Calculated properties

At the DFT-r2SCAN level, monoclinic ordered SrHf$_{0.5}$Zr$_{0.5}$O$_{3}$ [C2/m, No. 12] (remark: doubtful) shows a hole conductivity effective mass (directional harmonic mean) of 2.183 mₑ.
According to PET-MAD-S 1.6 (machine-learned potential), tetragonal TiTa$_{2}$Nb$_{2}$Ru$_{5}$ [P4/mmm, No. 123] has a bulk modulus of 180 GPa.
At the DFT-PBEsol level, KNbO3 [P4mm] (-0.75% uniaxial strain along [110]) (remark: doubtful) shows a conduction-band effective mass of 0.39 mₑ.
According to EAM (force field), tetragonal Fe$_{3}$Co$_{2}$Ni [P4/mmm, No. 123] ((100) in-plane biaxial strain of -0.5%) has an E$_{strained}$ − E$_{unstrained}$ of 0.177 meV per atom and a half-trace of the in-plane stress tensor (compression negative) of -0.519 GPa.
At the MACE-MPA-0 (machine-learned potential) level, trigonal HgSiNAs [P3m1, No. 156] (lattice fixed to that of HgSiNP) shows a single-crystal elastic constant C11 of 167.7 GPa, a single-crystal elastic constant C12 of 105.1 GPa, a single-crystal elastic constant C13 of 98.50 GPa, a single-crystal elastic constant C33 of 210.8 GPa and a single-crystal elastic constant C44 of -20.08 GPa.
According to WC, a sheet of InGaS2 (+2% biaxial strain in its plane) (remark: doubtful) has a hole conductivity effective mass (directional harmonic mean) of 2.821 mₑ.
At the PBE0 level, CsAsF6 [R-3] shows a calculated direct gap E$_{g}$,dir of 8.052 eV.
According to PBE+D3(BJ), NbVW2S4Se4 [P-6m2] has a formation energy from the elements of -0.81 eV per atom.
At the PET-OMAD-S (machine-learned potential) level, monoclinic hafnium(IV) selenide (HfSe$_{2}$) [P2$_{1}$/c, No. 14] ((100) in-plane biaxial strain of -1%) shows a mean atomic volume of 21.9 Å3/atom.
According to GFN1-xTB (tight binding), cubic nickel disilicide (NiSi$_{2}$) [Fm$\bar{3}$m, No. 225] (under uniaxial strain of +1.2% in the [001] direction) has a wavenumber of the lowest-lying optical phonon at the Brillouin zone centre (negative if imaginary) of 167.9 cm^-1.
At the DFT-PBE level, Al2PSb [P-4m2] shows a calculated E$_{g}$ of 0.61 eV.
At the SevenNet-0 (machine-learned potential) level, CoFe [C2/m] (+3% uniaxial strain along [010]) shows a mean atomic volume of 11.5 Å3/atom. When unstrained CoFe (Pm-3m) is measured, the volume is 11.66 Å³/atom (diffraction).
According to r²SCAN+rVV10, monoclinic Zn$_{3}$Bi$_{2}$S$_{2}$Cl$_{8}$ [C2/m, No. 12] (remark: doubtful: it includes the strain energy of another functional's geometry) has a formation energy from the elements of -1.10 eV per atom.
At the DFT (LDA) level, GaP [R-3m] (-2.4% biaxial strain in the (10-10) plane, other dimensions held) shows a conduction-band effective mass of 0.25 mₑ. When GaP (F-43m) is measured, the electron mass is 0.25 m_e (n-type, cyclotron mass, B along [100], pulsed-field cyclotron resonance).
According to DFT-PBE, hexagonal Pd$_{6}$Si$_{2}$Ge [P$\bar{6}$, No. 174] has a density of states N(E) averaged over approximately E$_{F}$ ± 0.2 eV of 0.211 states/eV per atom.
At the bond-order (force field) level, zinc telluride (ZnTe) shows a G$_{H}$ of 20.99 GPa, a Hill-averaged Young's modulus of 56.23 GPa, a single-crystal elastic constant C11 of 78.29 GPa, a single-crystal elastic constant C12 of 48.35 GPa, a single-crystal elastic constant C44 of 26.34 GPa and a Poisson's ratio (Voigt–Reuss–Hill average) of 0.339. Measurements on it find a shear modulus of 23.5 GPa, a Young's modulus of 61.1 GPa, a C11 of 71.3 GPa (cubic), a C12 of 40.7 GPa (cubic), a C44 of 32.1 GPa and a Poisson's ratio of 0.3.
At the SevenNet-l3i5 (machine-learned potential) level, orthorhombic Co$_{4}$Pd [Cmcm, No. 63] shows a mean atomic volume of 12.1 Å3/atom.
According to MACE-MPA-0 (machine-learned potential), LiNbO2 [P63/mmc] (+2% biaxial strain in the (0001) plane) (remark: without LO-TO splitting) has a highest optical phonon frequency at Γ of 511 cm^-1.
According to DFT-PBE, monoclinic Sc$_{2}$GeTiO$_{7}$ [Cm, No. 8] has a mean atomic volume of 13.2 Å3/atom.
According to DFT-PBEsol, cubic Pb$_{2}$SnTiO$_{6}$ [Fm$\bar{3}$m, No. 225] ((001)-plane biaxial strain: -2.25%, cell clamped out of plane) has a mean NN distance of 2.095 Å, a smallest first-neighbour distance of lead of 2.762 Å and a distance from Pb to its farthest first-shell neighbor of 2.795 Å.
At the DFT-r2SCAN level, orthorhombic Ti$_{2}$CN [Pmm2, No. 25] ((100)-plane biaxial strain: +2.4%, cell clamped out of plane) shows a calculated E$_{g}$ of 0.00 eV.
At the DFT-HSE06 level, trigonal Ge$_{7}$Si$_{5}$ [P3m1, No. 156] shows a calculated E$_{g}$ of 0.79 eV.
According to MACE-MPA-0 (machine-learned potential), tetragonal TiReFeNi [P4mm, No. 99] has a G$_{H}$ of 45.76 GPa, a Hill-averaged Young's modulus of 126.7 GPa, a single-crystal elastic constant C11 of 201.6 GPa, a single-crystal elastic constant C12 of 184.6 GPa, a single-crystal elastic constant C13 of 159.2 GPa and a single-crystal elastic constant C33 of 229.8 GPa.
At the DFT-PBE level, orthorhombic ordered Hf$_{0.5}$Zr$_{0.5}$Si$_{2}$ [Pmma, No. 51] ((010) in-plane biaxial strain of +1%) shows a calculated E$_{g}$ of 0.00 eV.
At the HSE06@PBE level, monoclinic ordered In$_{0.25}$Al$_{0.75}$N [Cm, No. 8] (under uniaxial strain of +1.5% in the [010] direction) shows a calculated E$_{g}$ of 3.54 eV.
At the DFT-PBEsol level, L12 YPt3 [Pm-3m] shows a mean atomic volume of 16.7 Å3/atom. In the lab, it shows a volume of 16.93 Å³/atom (diffraction).
At the DFT-PBEsol level, tetragonal ordered Sc$_{0.6}$Ga$_{0.2}$Al$_{0.2}$N [I4mm, No. 107] shows a mean atomic volume of 10.4 Å3/atom.
According to DFT-PBEsol, rhombohedral ZnZrBr$_{6}$ [R$\bar{3}$, No. 148] has a formation energy from the elements of -1.27 eV per atom.
According to DFT-PBE, InGaAlN3 [Cm] has a mean atomic volume of 12.7 Å3/atom.
At the AM05 level, rhombohedral Mn$_{2}$Se$_{3}$ [R$\bar{3}$c, No. 167] (lattice fixed to that of Mn$_{2}$S$_{3}$) shows a magnetic moment per atom of 0.00 μB/atom.
At the DFT-PBEsol level, Co3NiCu2 [Cm] (+2% uniaxial strain along [010]) shows a density of states N(E) averaged over approximately E$_{F}$ ± 0.2 eV of 1.000 states/eV per atom, a spin polarization near the Fermi level of -64.96 % and a largest on-site spin moment of 1.701 μB.
According to DFT (LDA), trigonal Si$_{2}$CGe [P3m1, No. 156] (ε = +2.4% along [11$\bar{2}$0], all other strain components zero) has a density of states N(E) averaged over approximately E$_{F}$ ± 0.2 eV of 0.165 states/eV per atom.